First-principles data

1. Cs2ZnSnTe4 [I-42m]: r2SCAN electronic contribution to the dielectric constant from r2SCAN 6.28
2. KZnAs [P63/mmc]: Boltzmann equation in r²SCAN+rVV10 relative coherence contribution to the lattice thermal conductivity at 300 K (BTE, r2SCAN) 1.63 %, max-to-min anisotropy ratio of the phonon thermal conductivity at 300 K from r²SCAN BTE calculations 3.56, minimum over directions of the lattice thermal conductivity κ<sub>l</sub> at 300 K from r2SCAN Boltzmann transport 1.62 W/(m·K), mean phonon Γ/ω at 300 K (r2SCAN BTE) 2.13 %, average lattice thermal conductivity at 300 K (r2SCAN+rVV10) 4.39 W/(m·K)
3. Ag<sub>5</sub>ScF<sub>8</sub> [C2, no. 5]: HSE06 theoretical minimum direct band gap 2.85 eV
4. Ca<sub>2</sub>MgWO<sub>6</sub> [P2<sub>1</sub>/c, no. 14]: r²SCAN with the gap of HSE06, with independent particles n<sub>max</sub> at 450 nm 2.16
5. SrAuGa [Imm2]: the bands' velocities (r²SCAN, with PBEsol's spin-orbit correction) ħω_p (r²SCAN) 3.54 eV
6. MgTi<sub>4</sub>C<sub>3</sub> [R-3m, no. 166]: r2SCAN crystal density 4.09 g/cm3, signed distance to the hull of all other phases (positive above) 38 meV atom⁻¹, cohesive energy 6.20 eV atom⁻¹, density of states at the Fermi level 0.39 per eV per atom
7. Cu<sub>2</sub>CdSiSe<sub>2</sub>S<sub>2</sub> [Pmn2<sub>1</sub>, no. 31]: HSE06 volume 21.1 Å3/atom
8. Cs2N2Cl [C2/m]: vdW-DF3-opt2 formation energy per atom -1.03 eV atom⁻¹
9. Li<sub>4</sub>MgAu(21-30) surface [P6/mmm, no. 191]: r2SCAN surface energy γ 0.64 J/m^2
10. Hf<sub>3</sub>GaN [Cmcm, no. 63]: r2SCAN magnetic moment 0.00 μB per atom
11. MnBe2 [P63/mmc], (10-13) surface: r2SCAN surface energy γ 2.73 J/m^2
12. Au<sub>2</sub>S [Pn-3m, no. 224]: rev-vdW-DF2 volume 24.7 Å3/atom; vs expt.: volume = 21.09 Å³/atom (diffraction)
13. Ca2MgIrO6 [P21/c]: Boltzmann equation in r²SCAN (remark: without scattering by spins) max-to-min anisotropy ratio of the phonon thermal conductivity at 300 K from r²SCAN BTE calculations 1.12, minimum over directions of the lattice thermal conductivity κ<sub>l</sub> at 300 K from r2SCAN Boltzmann transport 5.32 W/(m·K), directionally averaged lattice thermal conductivity κ<sub>L</sub> at 300 K from the r2SCAN phonon BTE 5.53 W/(m·K), r²SCAN κ<sub>l</sub>,avg at T = 300 K and grain size d = 50 nm 3.2 W/(m·K)
14. full-Heusler Co<sub>2</sub>MnSn: Meep, on r²SCAN extinction ratio of the wire grid at 365 nm 28.2 dB, pass-axis transmittance of the wire grid at 365 nm 67 %
15. Sc7In3N2 [I4/mmm], temperature: 300: Boltzmann equation in the hybrid HSE06 mean fractional phonon linewidth ⟨Γ/ω⟩ at T = 300 K from HSE06 0.7 %
16. HfTeO<sub>5</sub> [C2/c, no. 15]: HSE06 theoretical minimum direct band gap 4.14 eV
17. HfTi<sub>3</sub>N<sub>4</sub> [Cmmm, no. 65]: r2SCAN magnetic moment 0.00 μB per atom
18. BaGaF<sub>5</sub> [P2<sub>1</sub>2<sub>1</sub>2<sub>1</sub>, no. 19]: r2SCAN theoretical minimum direct band gap 7.11 eV
19. Na<sub>3</sub>SbS<sub>3</sub> [P2<sub>1</sub>3, no. 198]: HSE06 theoretical minimum direct band gap 3.30 eV, theoretical band gap with SOC 3.15 eV
20. Cd<sub>5</sub>Te<sub>4</sub>Se [P3m1, no. 156]: r²SCAN+rVV10, without spin-orbit coupling, over all directions electron effective mass m* 0.14 m_0
21. HfTi<sub>3</sub>N<sub>2</sub> [Amm2, no. 38]: the Boltzmann equation for a metal (r²SCAN, scaled by Ziman's formula, with PBEsol's spin-orbit correction) electrical resistivity due to phonon scattering at 77 K in the Ziman approximation, using r2SCAN with any correction for spin-orbit interaction 2.30 uOhm cm
22. Sc<sub>6</sub>CP<sub>2</sub>(10-3) surface [P2<sub>1</sub>/c, no. 14]: PBEsol work function Φ 3.35 eV
23. Zr6PdZn [Pm-3]: isotropic Eliashberg theory in PBEsol T<sub>c</sub> (isotropic Migdal–Eliashberg) 7.5 K
24. CaZnO<sub>2</sub> [Pmc2<sub>1</sub>, no. 26]: an optimally tuned hybrid with spin-orbit coupling theoretical energy band gap 4.46 eV
25. CaAl<sub>2</sub>O<sub>4</sub> [P2<sub>1</sub>/m, no. 11]: r2SCAN formation energy per atom -3.33 eV atom⁻¹; vs expt.: CaAl2O4 (orthorhombic): formation enthalpy = -2326 kJ/mol
26. Hf2AlSi [Amm2]: r2SCAN crystal density 9.52 g/cm3, signed distance to the hull of all other phases (positive above) 51 meV atom⁻¹, cohesive energy 5.91 eV atom⁻¹, density of states at the Fermi level 0.47 per eV per atom
27. RhTe6I3 [R-3c]: strained cells' levels (r²SCAN, without spin-orbit coupling) DP constant for holes 2.0 eV
28. Li2NiMnTi2O8 [C2/m]: r²SCAN+U crystal density 4.07 g/cm3, signed distance to the hull of all other phases (positive above) 30 meV atom⁻¹
29. BeZnSi<sub>2</sub>P<sub>4</sub> [I-42m, no. 121], temperature: 300: r2SCAN r2SCAN BTE lattice thermal conductivity along c at 300 K 41.18 W/(m·K)
30. BaAg<sub>2</sub>SiS<sub>4</sub>(100) surface [I222, no. 23]: r²SCAN+rVV10 (remark: perhaps lowered by a distortion) surface energy γ 0.52 J/m^2
31. CuP2 [P21/c]: Boltzmann equation in r²SCAN relative coherence contribution to the lattice thermal conductivity at 300 K (BTE, r2SCAN) 6.09 %, max-to-min anisotropy ratio of the phonon thermal conductivity at 300 K from r²SCAN BTE calculations 1.33, minimum over directions of the lattice thermal conductivity κ<sub>l</sub> at 300 K from r2SCAN Boltzmann transport 2.52 W/(m·K), mean phonon Γ/ω at 300 K (r2SCAN BTE) 3.14 %, lattice thermal conductivity (κ<sub>xx</sub> + κ<sub>yy</sub> + κ<sub>zz</sub>)/3 at 300 K in r2SCAN 2.84 W/(m·K); vs expt.: thermal conductivity = 4.66 W/(m K) (single crystal, in the basal plane, 300 K, less the electrons' part, steady-state comparative method)
32. Sr7In3O2 [I4/mmm]: r2SCAN formation energy per atom -1.23 eV atom⁻¹